Calculated properties

| Formula | Symmetry | Case | Theory | Calculated smallest valence-to-conduction band gap at the same k-point [eV] | experimental value |
|---|---|---|---|---|---|
| cubic LaAlO3 | #221 | - | HSE06@PBE | 5.347 | LaAlO3 (R-3c): band gap = 5.6 eV (single crystal, optical measurement) |
| yttrium scandium indium nitride (YSc2In2N5) | #44 | - | optB88-vdW | 1.004 | - |
| Al6 S1 Se3 Te2 | #8 | - | r2SCAN+D3(BJ) | 1.548 | - |
| zinc bismuth oxide (ZnBi2O6) | #31 | -2.4% uniaxial strain along [010] | r²SCAN | 0.198 | ZnBi2O6 (P42/mnm): band gap = 1.8 eV (approximate, n-type conductor) |
| Pb2ZrSnO6 | Pmm2 | - | GGA-PBEsol | 2.677 | - |
| ordered WS1.2Se0.8 | #8 | - | HSE06@PBE | 1.960 | - |
| CdTaSbO6 | F-43m | - | r²SCAN | 0.822 | - |
| Bi2 In3 Sb2 Sc1 Te12 | - | two-dimensional (2D) nanosheet, +3% biaxial strain in its plane | HSEsol | 0.582 | - |